Compound & Space group & System & Theory & Result & experiment \\
\hline
Li3YBi2S6 & P-3m1 & - & r²SCAN+D4 & ρ_calc 4.78 g cm⁻³; ΔE vs. competing phases 0 meV per atom & - \\
LiZn2BO4 & Pmc21 & - & r²SCAN & ρ_calc 4.65 g cm⁻³; ΔE vs. competing phases 23 meV per atom; cohesive energy of the solid 4.84 eV atom⁻¹ & - \\
GeClF & P21/c & - & r²SCAN+D4 & mean atomic volume 22 Å³ per atom & - \\
Li4CuSbO5 & C2/m & - & r²SCAN, of the electrons alone, at long wavelengths & index of refraction (n) 1.910; birefringence 0.076 & - \\
CuBeSi & P4/nmm & - & r²SCAN & r2SCAN square-wire resistivity ρ (w = 8 nm, T = 300 K) 15.8 uOhm cm & - \\
orthorhombic Cu2GeSe3 & Imm2 & - & r²SCAN & mean atomic volume 22 Å³ per atom & Cu2GeSe3 (Cc): volume 21.48 Å³/atom (293 K, diffraction) \\
Lu2IrHg & Fm-3m & - & r²SCAN & mean atomic volume 21 Å³ per atom & - \\
Zr2Nb5Zn & R-3m & - & r²SCAN & net spin moment 0.0 μB per atom & - \\
CsBeInF4 & Pnma & - & r²SCAN+rVV10 & net spin moment 0.0 μB per atom & - \\
NaPbF3 & R3c & start: r²SCAN & G0W0 from r²SCAN & minimum direct band gap E_g (G0W0 on r2SCAN) 7.32 eV; lowest direct bandgap relative to the fundamental bandgap (one-shot GW from r2SCAN) 0.04 eV & - \\
Sc3AuBe3Si2 & P-6 & - & r²SCAN & heat of formation -0.4 eV atom⁻¹ & - \\
NaAuTe2 & C2/m & - & r²SCAN+rVV10 & ρ_calc 6.51 g cm⁻³; ΔE vs. competing phases 21 meV per atom; cohesive energy of the solid 2.94 eV atom⁻¹; density of states at the Fermi energy 0.15 per eV per atom & - \\
KPtB & Cmce & - & r²SCAN & width of the energy window where the principal components of Re ε differ in sign 0.34 eV; chroma 15; CIELAB L* 75; a* (redness/greenness) -1; b* value 15; minimum plasma frequency over polarization directions 1.01 eV & - \\
NaPdP & P213 & - & r²SCAN, from the Fermi surface & mean plasma energy ħω_p 2.74 eV & - \\
Hf3GeO8 & I-42m & gap: G0W0 & the Bethe-Salpeter equation (on r²SCAN's bands, from G0W0's gap) & theoretical lowest dipole-allowed excitonic transition energy (using the G_0W_0 gap) 6.58 eV & - \\
PtRhSeBr5 & P-1 & - & r²SCAN+rVV10 & mean atomic volume 26 Å³ per atom & - \\
Na3BiS4 & I-43m & - & r²SCAN & optical dielectric constant 5.47; wavenumber of the softest optical phonon 46 cm⁻¹; highest phonon frequency at Γ with the non-analytical term correction 346 cm⁻¹; in-phase vibration frequency of Na and its periodic replicas 123 cm⁻¹ & - \\
CuSeCN & P63mc & - & r²SCAN & heat of formation 0.3 eV atom⁻¹ & - \\
Pd2ICl3 & P1 & - & r²SCAN+rVV10 & mean atomic volume 25 Å³ per atom & - \\
Na2SnI4 & P-1 & gap: HSE06, wavelength: 589, thickness: 500 & r²SCAN with independent particles and HSE06's gap & spread in the absorption edge across light polarizations 0.87 eV; α at λ = 589 nm 0.00 per μm; theoretical maximum solar cell efficiency for a film 500 nm thick 13.4 %; ε_∞ (IPA) 4.80 & - \\
spinel HgAl2Se4 & - & - & HSE06 & theoretical min. direct gap 1.46 eV & - \\
PdBrF & P3m1 & - & r²SCAN+rVV10 & theoretical min. direct gap 1.18 eV & - \\
half-Heusler NbCoSb & F-43m & - & r²SCAN & theoretical VBM–CBM gap 0.0 eV & - \\
LaNi2RuB2 & Cccm & - & phonons alone in PBEsol, at 300 K & electron mean free path λ (300 K) 9.0 nm & - \\